Calculated properties

We ran HSE06 hybrid DFT on ordered Mg0.25Cd0.25Zn0.5O [I-42m, no. 121] (temperature: 300) and found that its largest eigenvalue of the κ_l tensor at 300 K (HSE06 + BTE) is 18.71 W/(m K), its mean lattice contribution to the thermal conductivity at 300 K with all elements monoisotopic (Boltzmann equation, HSE06) is 18.35 W/(m K), its 4ph share of the total scattering rate of heat-carrying phonons at 300 K (HSE06 phonon BTE) is 8.0 %, its phonon mean free path at 50% cumulative lattice thermal conductivity at 300 K (BTE, HSE06) is 137.1 nm, its lattice thermal conductivity along the a axis at 300 K from the Boltzmann transport equation with HSE06 is 18.71 W/(m K) and its phononic thermal conductivity κ_ph parallel to the crystallographic b axis at 300 K from the BTE at the HSE06 level is 18.71 W/(m K). When Ba2Si3O8 [P21/c] (gap: HSE06, wavelength: 589, thickness: 500) is calculated with r²SCAN with independent particles and HSE06's gap, the polarization anisotropy of the absorption onset is 0.84 eV, the α at λ = 589 nm is 0.00 per μm, the photovoltaic efficiency limit for an absorber thickness of 500 nm is 0.0 %, the IPA optical dielectric constant is 2.63 and the V_d is 68.3. We ran r2SCAN meta-GGA on Hf5Al2C3 [R-3m, no. 166] and found that its electrical resistivity due to phonon scattering at 300 K in the direction of highest conductivity, calculated with r²SCAN is 14.04 μΩ cm. We ran an index that was given by hand on HgGaSbTe [R3m, no. 160] (gap: HSE06, wavelength: 365, period: 100, width: 30, height: 150) (remark: with an index that was given by hand) and found that its extinction ratio of the wire-grid polariser at a wavelength of 365 nm is 30.8 dB, its wire grid polarizer transmission (365 nm) is 65 %, its n_film(365 nm) is 3.08 and its thin-film extinction coefficient (k) at λ = 365 nm is 2.07. We ran DFT (PBEsol) on the (10-12) surface of LuCo3Be2 [P6/mmm] and found that its work function Φ is 4.00 eV. We ran r²SCAN+rVV10 on Cu2InS3 [Fdd2, no. 43] and found that its average volume per atom is 19.5 Å³/atom. When chalcopyrite zinc silicon arsenide is calculated with PBEsol, with HSE06's band energies, the acoustic-phonon resistivity share ρ_ac/ρ for electrons (nearest 5%) is 15 %, the momentum relaxation time τ_m of electrons is 92 fs, the electron mobility μ_e along the most favorable axis, from full electron–phonon matrix elements is 550 cm²/(V s), the magnitude of the Seebeck coefficient at an electron concentration of 10¹⁸ cm⁻³ in that model is 400 uV/K, the m*_DOS (electrons, HSE06 bands) is 0.55 m_0 and the μ_n in the basal plane of a hexagonal, trigonal or tetragonal structure is 550 cm²/(V s). We ran Boltzmann equation in r²SCAN+rVV10 on Ag2MgSiTe4 [I-42m, no. 121] and found that its wave-like tunneling fraction of the lattice thermal conductivity at 300 K from the Boltzmann transport equation with r2SCAN is 10.00 %, its highest-to-lowest directional ratio of lattice thermal conductivity κ_l at 300 K obtained by solving the BTE with r2SCAN force constants is 1.53, its lowest principal lattice thermal conductivity at 300 K from the phonon Boltzmann equation with r2SCAN force constants is 0.73 W/(m K), its average frequency-normalised phonon linewidth at 300 K (Boltzmann transport, r2SCAN) is 4.30 % and its directionally averaged lattice thermal conductivity κ_L at 300 K from the r2SCAN phonon BTE is 0.98 W/(m K). We ran r2SCAN meta-GGA on Ca3Al3N5 [P-1] and found that its mass density is 3.11 g cm⁻³, its ΔE vs. competing phases is -6 meV per atom and its cohesion energy is 5.13 eV/atom. When a LaY5Cu4(210) slab [P4/m, no. 83] is calculated with r2SCAN meta-GGA, the work function Φ is 2.90 eV. When Ca2TbRuO6 [P21/c, no. 14] is calculated with Meep, on r²SCAN with the gap of HSE06, the extinction ratio of the wire-grid polariser at a wavelength of 365 nm is 5.1 dB and the wire grid polarizer transmission (365 nm) is 85 %. We ran r2SCAN meta-GGA on ZrGeO4 [I41/a] and found that its mass density is 6.02 g cm⁻³, its ΔE vs. competing phases is -15 meV per atom and its cohesion energy is 6.29 eV/atom. We ran r2SCAN meta-GGA on K2Zn6O7 [P42/mnm, no. 136] and found that its mass density is 4.98 g cm⁻³, its ΔE vs. competing phases is 6 meV per atom and its cohesion energy is 3.63 eV/atom. We ran r2SCAN meta-GGA on a CsCl-type RhZn(210) slab and found that its work function Φ is 4.52 eV. When HfRhGa [Pnma, no. 62] is calculated with r²SCAN+rVV10, the total magnetic moment per atom is 0.00 Bohr magnetons per atom. We ran B3LYP on Cu2SiS3 [Cmc21, no. 36] and found that its ε_s is 8.7. When Y6CdSi2 [Immm] is calculated with r2SCAN meta-GGA, the total magnetic moment per atom is 0.00 Bohr magnetons per atom. When Hf2NbAl [Cmcm, no. 63] is calculated with r2SCAN meta-GGA, the mass density is 10.26 g cm⁻³, the ΔE vs. competing phases is 25 meV per atom, the cohesion energy is 5.93 eV/atom and the DOS at the Fermi level is 0.67 per eV per atom. We ran r²SCANh on CuZn2GaTe4 [I-42m, no. 121] and found that its total magnetic moment per atom is 0.00 Bohr magnetons per atom. When Ag2Nb4O11 [Cc] is calculated with r2SCAN meta-GGA, the shear elastic modulus is 38 GPa and the E-modulus is 106 GPa. When Cd2Ge7O16 [P-4b2, no. 117] is calculated with HSE06 hybrid DFT, the ε_s is 10.1. When ilmenite-type manganese metastannate [R-3, no. 148] is calculated with r2SCAN meta-GGA, the total magnetic moment per atom is 0.00 Bohr magnetons per atom. When LiInGe2O6 [C2/c, no. 15] is calculated with r2SCAN meta-GGA, the shear elastic modulus is 45 GPa and the E-modulus is 117 GPa. When Sb5S8 [F-43m, no. 216] is calculated with r²SCAN+rVV10, the average volume per atom is 27.8 Å³/atom. We ran r²SCAN, of the electrons alone, at long wavelengths on Bi2TiO5 [Cmc21, no. 36] and found that its linear birefringence is 0.022 and its optical index n is 2.281. We ran r2SCAN meta-GGA on a Cu2HgSnSe2S2(001) slab [C2, no. 5] and found that its surface energy σ is 0.38 J/m2. We ran r²SCAN+rVV10, from the elastic constants on chalcopyrite copper gallium telluride and found that its longitudinal elastic wave velocity of the polycrystalline aggregate is 3.99 km s⁻¹, its polycrystalline shear wave velocity v_s is 2.17 km s⁻¹ and its elastic Debye temperature is 238 K. In experiments on CuGaTe2 (I-42d), the longitudinal speed of sound is 3.98 km/s (roughly, by ultrasonic pulses), the transverse speed of sound is 2.115 km/s (polycrystal, ultrasonic pulse-echo) and the Debye temperature is 226.2 K (low-temperature limit, T to 0 K). We ran r²SCAN+U on GeV3O9 [Cc, no. 9] (remark: without LO-TO splitting) and found that its top zone-centre optical mode is 1019 cm^-1. When Li11TiSb5 [Cm, no. 8] is calculated with r2SCAN meta-GGA, the B_0 is 32 GPa. We ran r2SCAN meta-GGA on a CuZn2AlSe4(100) slab [I-4, no. 82] and found that its surface energy σ is 0.75 J/m2. We ran HSE06 hybrid DFT on Al5Sb3Te3 [Cm, no. 8] and found that its average volume per atom is 30.8 Å³/atom. When Ta3GaC [Cmcm, no. 63] is calculated with r2SCAN meta-GGA, the lowest Drude plasma frequency in any crystal direction is 2.70 eV, the largest principal plasma frequency is 3.89 eV, the plasma frequency along the a axis is 3.47 eV, the unscreened plasma frequency along b is 2.70 eV, the plasma frequency along the c axis is 3.89 eV and the rms Fermi velocity is 4.14 10⁵ m/s.